Na2ZnSi3O8 (P21): calculated and measured properties

Density: calculated: DFT (r2SCAN) 3.04 g/cm³; hybrid DFT (HSE06) 2.97 g/cm³ | measured: 2.94 g/cm³ (monoclinic, single crystal)
Volume: calculated: hybrid DFT (HSE06) 12.94 Å³/atom; DFT (r2SCAN) 12.64 Å³/atom | measured: 12.78 Å³/atom (diffraction); 12.84 Å³/atom (diffraction)